K₄H₂S (space group R3̄m, no. 166)
functional: r2SCAN+rVV10
volume per atom: 31 Å^3/atom

BaZnSn (space group P6̄m2, no. 187)
functional: r2SCAN meta-GGA
calculated density: 5.61 g/cm3
cohesion energy: 2.88 eV/atom
total density of states (TDOS) at E_F: 0.29 per eV per atom

ScVMoCrC₄ (space group P3m1, no. 156), non-spin-polarized
functional: r2SCAN meta-GGA
bulk elastic modulus: 291 GPa

HoLuS3 (space group R32)
functional: r2SCAN meta-GGA
formation energy: -2.3 eV/atom

Ni₂InRuO₆ (space group R3, no. 146)
functional: r2SCAN+U
largest local moment: 1.65 μB
magnetic polarization J: 0.11 T
min(E_non-FM) − E_FM: -89 meV per magnetic atom

FeNiAs₂ (space group P2₁/m, no. 11)
functional: r2SCAN meta-GGA
formation energy: -0.2 eV/atom

lead hafnate (PbHfO₃) (space group Imma, no. 74)
functional: HSE06 hybrid DFT
volume per atom: 14 Å^3/atom
experiment: PbHfO3 (Pbam): volume 13.97 Å³/atom (diffraction)

CsBaPoF (space group P4/nmm, no. 129)
functional: r2SCAN meta-GGA
volume per atom: 36 Å^3/atom

ordered MnNiSb₀.₅As₀.₅ (space group I4̄2d, no. 122)
functional: r2SCAN meta-GGA
calculated density: 7.39 g/cm3
E_hull (compound itself excluded from the hull): 19 meV/atom
cohesion energy: 3.91 eV/atom
total density of states (TDOS) at E_F: 0.31 per eV per atom

Li₅Cu₂C₁₂ (space group P6̄m2, no. 187)
functional: DFT (PBE)
bulk elastic modulus: 96 GPa

lutetium fluoride (LuF₃) (space group P6₃/m, no. 176)
functional: r2SCAN+rVV10
magnetic moment per atom: 0.0 μB/atom

thallium aluminum molybdate (TlAlMo₂O₈) (space group P3̄m1, no. 164)
functional: r2SCAN meta-GGA
electronic contribution to the dielectric constant from r2SCAN: 3.26

Hf5Al3 (space group P63/mcm)
functional: r2SCAN meta-GGA
remark: the magnetic order is undecided
magnetic moment per atom: 0.1 μB/atom

RbHgInF6 (space group Pmmm)
functional: r2SCAN+rVV10
calculated density: 4.88 g/cm3
E_hull (compound itself excluded from the hull): 88 meV/atom
cohesion energy: 3.51 eV/atom

tetragonal Ba2YCu3O6 (space group P4/mmm)
functional: r2SCAN meta-GGA
volume per atom: 15 Å^3/atom
experiment: volume 14.75 Å³/atom (diffraction)

barium cerate (BaCeO₃) (space group Pnma, no. 62), non-spin-polarized
functional: r2SCAN meta-GGA
formation energy: -3.4 eV/atom
experiment: BaCeO3 (Pnma): formation enthalpy -1690 kJ/mol (298.15 K, solution calorimetry in HCl + KI)

chalcopyrite magnesium silicon arsenide
functional: r2SCAN meta-GGA
electronic contribution to the dielectric constant from r2SCAN: 8.63

KNaCoO3 (space group P21)
functional: r2SCAN+rVV10
volume per atom: 16 Å^3/atom

LiLu3O5 (space group C2)
functional: HSE06 hybrid DFT
calculated bandgap: 5.9 eV

BaLaZnOsO₆ (space group R3, no. 146)
functional: r2SCAN meta-GGA
calculated bandgap: 1.2 eV

TlFeI₃ (space group Pnma, no. 62)
functional: r2SCAN+rVV10
magnetic moment per atom: 0.0 μB/atom

SrCaTiO₄ (space group Aem2, no. 39)
functional: r2SCAN meta-GGA
formation energy: -3.3 eV/atom

Be₃H₄ClF (space group P1, no. 1)
functional: HSE06, of the electrons alone, at long wavelengths
refr. index: 1.552
Δn: 0.092

SmZn4As4 (space group P-3m1)
functional: r2SCAN meta-GGA
volume per atom: 22 Å^3/atom

NaTl2InF6 (space group Fm-3m)
functional: PBE0
formation energy: -2.4 eV/atom

MnCo₂PdN (space group P4₂/mmc, no. 131)
functional: r2SCAN meta-GGA
calculated bandgap: 0.0 eV

Mn₃Ti₃O₈ (space group Imm2, no. 44)
functional: r2SCAN+U
volume per atom: 12 Å^3/atom

CuSi₂P₃ (space group Cc, no. 9), non-spin-polarized
functional: r2SCAN meta-GGA
formation energy: -0.3 eV/atom

MnFe₂TcO₆ (space group R3, no. 146)
functional: r2SCAN+U
volume per atom: 11 Å^3/atom

K2MoO4 (space group I-4)
functional: the learned potential PET-MAD, at its own relaxed structure and not DFT's
volume after relaxation with a machine-learning potential only: 21.60 Å^3/atom
MLFF formation energy at the MLFF-optimized geometry: -2.185 eV/atom
ML-potential energy above competing phases at the potential's own optimised structure: 104 meV/atom

CsMg4As3 (space group P4/mmm)
functional: r2SCAN+rVV10
volume per atom: 27 Å^3/atom

ferric molybdate (Fe₂Mo₃O₁₂) (space group R32, no. 155)
functional: r2SCAN+U
magnetic moment per atom: 0.0 μB/atom